{"formula": "Heusler MnNi2Sb", "xc": "SevenNet-0 (machine-learned potential)", "average volume per atom [Å³/atom]": 13.8, "measured": "volume 13.50 Å³/atom (diffraction)"}